Computed values

Crystal	Symmetry	System	Functional	Remark	Result	measured
Hf2Ta3Nb3C8	Cm	O substituting for C (site 1 of 8), 6.25% O	DFT (r2SCAN)	-	lattice parameter a 20.91 Å; b lattice parameter 3.190 Å; c-axis lattice parameter 5.525 Å; average distance from the dopant site to its 6 nearest neighbors 2.355 Å; change in cell volume per atom -0.010 %	-
Al3Co	P4/mmm	Mn_Co, 1 in 8	DFT-PBEsol	-	electronic DOS in a window of about ±0.4 eV centered on the Fermi energy 0.499 states/eV per atom; DOS spin polarization near EF -6.29 %; total spin magnetic moment of the cell 1.855 μ_B; largest local magnetic moment (spin contribution) 1.828 μ_B	-
hexagonal molybdenum phosphide	-	Sb_P, under +2% of biaxial strain in the (0001) plane, 1 in 18	DFT-PBE	-	ΔE_sub 2.58 eV	-
Al4AsP3	P-43m	-	PBEsol+D3(BJ)	-	ne − no 0.000	-
NbWMo	Fmm2	(100) surface, 6.4 Å film	DFT (LDA)	doubtful: it includes the strain energy of another functional's geometry	surface energy per unit area 3.98 J/m2	-
NiCoFe	I4mm	-	DFT (r2SCAN)	-	electronic DOS in a window of about ±0.2 eV centered on the Fermi energy 0.821 states/eV per atom; mean magnitude of the group velocity on the Fermi surface 3.219 10⁵ m/s; DOS spin polarization near EF -64.92 %; largest local magnetic moment (spin contribution) 2.820 μ_B	-
Sn2CdTe3	P-3m1	Te_Cd (q = 0), 24-atom cell	DFT (r2SCAN)	-	avg. 1NN radial relaxation around the defect (+ outward, − inward) 0.121 Å; maximum atomic displacement in the host lattice 0.123 Å	-
InAl3PAs3	Amm2	-	DFT-PBEsol	-	lattice parameter a 4.055 Å; b lattice parameter 8.086 Å; c-axis lattice parameter 11.44 Å	-
SnO	Pnma	sheet, 2 layers	hybrid DFT (HSE06)	-	CBM depth below vacuum 2.79 eV	SnO (P4/nmm): electron affinity = 3.8 eV (printed film about 4 nm thick, UPS)
TaZrCN	R3m	V_N (q = 0), 28-atom cell, from the pure elements	PET-MAD-S 1.6 (machine-learned potential)	-	defect formation enthalpy ΔHf 2.41 eV	-
Pt2Se3Te	-	V_Te (q = 0) in a sheet, 24-atom cell, from the pure elements	DFT-PBEsol	-	defect formation enthalpy ΔHf 1.97 eV	-
orthorhombic germanium monosulfide	Pnma	two-dimensional structure, 2 layers	HSE06@PBE	-	VBM depth below vacuum 5.43 eV	GeS (orthorhombic layered, Pnma): ionisation energy = 5.74 eV (XPS)
LaZnPO	P4/nmm	neutral P vacancy, under -2.4% of biaxial strain in the (001) plane (on the ordered crystal's own axes), 32-atom cell	DFT-PBE	-	avg. 1NN radial relaxation around the defect (+ outward, − inward) -0.156 Å; maximum atomic displacement in the host lattice 0.158 Å	-
Ge3Si(11-20) surface	R3m	5.9 Å film, hydrogen-capped	DFT (r2SCAN)	-	VBM depth below vacuum 4.78 eV	-
bcc iron(001) surface	Im-3m	5.7 Å film	RPBE	-	net spin moment 2.79 Bohr magnetons per atom	-
InGa2P3	Cmc21	(110) surface, 11.6 Å film	PET-MAD-S 1.6 (machine-learned potential)	-	surface energy per unit area 0.71 J/m2	-